## HfSiO4 (010) (Cmmm), 6.6 Å thick
PBE results
IP: 7.25 eV

## InAl3O6 (R3), substitutional Sn on the In site (Sn_In), substituted fraction x = 1/4
LDA results
remark: doubtful: it includes the strain energy of another functional's geometry
substitutional energy: 1.85 eV

## MnSb (P63/mmc)
PET-OMat-S (machine-learned potential) results
formation energy: -0.04 eV atom⁻¹
observed: formation enthalpy -50 kJ/mol (298 K, thermochemical tables)

## LiMg2Sn (Cm), (010) surface, 10.0 Å film
PBEsol results
workfunction: 2.93 eV

## TaS2, substitutional P on the S site (P_S) in a sheet, substituted fraction x = 1/24
r2SCAN results
remark: doubtful
substitutional energy: 1.47 eV

## Cu4Mn2SnPtS8 (Amm2)
MACE-MPA-0 (machine-learned potential) results
Voigt–Reuss–Hill shear modulus: 17.13 GPa
modulus of elasticity (Hill average): 47.46 GPa
highest phonon frequency at q = 0 for the cell used in the calculation: 319.0 1/cm
Poisson's ratio (Hill): 0.386
isotropic aggregate V_P: 4.308 km/s
speed of sound (shear waves, polycrystal): 1.858 km/s

## NiAl6 (R-3m), (11-20) surface, 7.0 Å film
r2SCAN results
workfunction: 4.20 eV

## ScNbC2 (11-20) (R-3m), 6.4 Å thick
PBEsol results
calculated VBM–CBM gap: 0.00 eV

## Ga2Al3As5 (100) (I-4m2), 6.1 Å thick
PBE+D3(BJ) results
IP: 5.16 eV

## hexagonal Gd2O3 (P-3m1)
HSE06+D3(BJ) results
net magnetization: 2.80 μB/atom

## alpha-cristobalite SiO2 (P43212)
HSE06@PBE results
calculated minimum vertical band gap: 7.326 eV
observed: SiO2 (P42/mnm): optical gap 8.75 eV (single crystal, 290 K, optical absorption threshold)

## Au4AsP5 (Cm)
PET-OMat-S (machine-learned potential) results
incompressibility: 80 GPa

## Cu2Al3 (P-3m1)
LDA results
remark: doubtful: the k-mesh, or the interpolation on it, may be too coarse
DOS near E_F (about ±0.2 eV): 0.237 states/eV per atom

## Al2Ga2Te2SeS, 2D sheet
PET-OMAD-S+D3(BJ) (machine-learned potential) results
mixing enthalpy ΔH_mix with respect to Al4Te2SeS and Ga4Te2SeS in the same 2D structure: -19.11 meV/atom

## Mg3HgZn4S8 (R3m)
HSE06@PBE results
calculated VBM–CBM gap: 2.88 eV

## BeFeCoSi (110) (F-43m), 5.6 Å thick
PBE results
remark: doubtful
DOS near E_F (about ±0.2 eV): 0.954 states/eV per atom